Task: estimate the DFT (LDA) result for Co3NiGe4 (R3) (+1.6% biaxial strain in the (0001) plane).
Answer: volume 11.9 Å³ per atom

Q: What does DFT (r2SCAN) give for the copper chromium titanium sulfide CuCrTiS4 (Ima2)?
A: The maximum spin magnetic moment on a single atom is 2.911 Bohr magnetons.

Q: What does DFT (PBE) give for MoN2O2Y2 (P-6m2) (at p = 2.5 GPa)?
A: The mean density of states in a window of roughly ±0.2 eV centred on EF is 0.233 states/eV per atom and the maximum spin magnetic moment on a single atom is 0.770 Bohr magnetons.

Q: What does SevenNet-0 (machine-learned potential) give for CoAl2 intermetallic (I4/mmm)?
A: The ΘD (elastic) is 432.5 K.

Task: estimate the MACE-MPA-0 (machine-learned potential) result for a sheet of ReS3SeW (uniaxial strain of -1.5% in the sheet plane, transverse to the shortest primitive vector).
Answer: strain energy per atom 2.115 meV per atom and σ2D (uniaxial, tensile positive) -1.471 N/m

Task: estimate the LAK result for the sodium ruthenium oxide Na4RuO4 (I4/m).
Answer: net magnetic moment μ 0.22 Bohr magnetons per atom

Task: estimate the HSE06@PBE result for In2O3 (P3121).
Answer: computed band gap 1.51 eV
In experiments on In2O3 (cubic, Ia-3), the band gap is 2.8 eV (direct).

Q: What does DFT (PBE) give for the gallium aluminum nitride GaAlN2 (R3m) (at the lattice parameters of InAlN2)?
A: The static εr is 12.7.

Task: estimate the DFT (PBEsol) result for C4SiSn3 (P-43m) (under biaxial strain of +1.5% in the (001) plane, other dimensions fixed).
Answer: static εr 13.6

Task: estimate the DFT (PBE) result for GeSe2 (germanium(IV) selenide) (Fdd2) ((001) plane strained biaxially by +0.75%) (remark: doubtful).
Answer: hole eff. mass (directional harmonic avg.) 2.882 mₑ

Task: estimate the DFT (PBE) result for the cesium silver oxide CsAgO (I4/mmm) ((001) plane strained biaxially by +1%).
Answer: volume 28.8 Å³ per atom
Experiment gives unstrained CsAgO (I4/mmm) a volume of 26.96 Å³/atom (diffraction).

Task: estimate the DFT (PBE) result for the indium gallium aluminum nitride InGaAlN3 (Cm).
Answer: computed lowest direct bandgap 0.955 eV

Task: estimate the DFT (PBE) result for NdCo2Al9 (P6/mmm).
Answer: length of lattice vector a 7.861 Å and cell length c 3.849 Å

Task: estimate the DFT (PBE) result for FeCo3 intermetallic (Pm-3m) (remark: doubtful).
Answer: mean carrier speed at the Fermi energy 3.037 10⁵ m/s

Task: estimate the MACE-MPA-0 (machine-learned potential) result for C2Ge2PbSi3 (P3m1).
Answer: heat of formation 0.17 eV/atom

Task: estimate the GW (G0W0 from PBE) result for the gallium aluminum arsenide Ga2AlAs3 (P3m1) ((0001) plane strained biaxially by +2.4%).
Answer: computed band gap 0.68 eV